Simulation summary

Calculations on CuInTe2 in I-42d with PET-OMAD-S (machine-learned potential) (remark: without LO-TO splitting) yield an ω_max(Γ) of 182 cm-1.
With RPBE+D3, we obtain for zinc-blende beryllium telluride a harmonic mean of the directional hole effective masses of 0.272 mₑ.
When Ti (P63/mmc) is measured, the plasma energy is 2.52 eV (Drude fit by eye to infrared optical constants). With AM05, we obtain for titanium in P6/mmm an electronic DOS in a window of about ±0.2 eV centered on the Fermi energy of 0.968 states/eV per atom, a mean Fermi velocity ⟨vF⟩ of 2.329 10⁵ m/s, a direction-averaged Drude plasma frequency of 3.257 eV, an intraband plasma energy for polarisation parallel to the basal plane of 3.244 eV, an unscreened plasma frequency along c of 3.282 eV and a ⟨ρλ⟩ (orientational average) of 13.68 10⁻¹⁶ Ω m².
With DFT-PBEsol, we obtain for GaAlPSb in Pmm2 (-1.2% uniaxial deformation along [010]) a compression modulus of 68 GPa.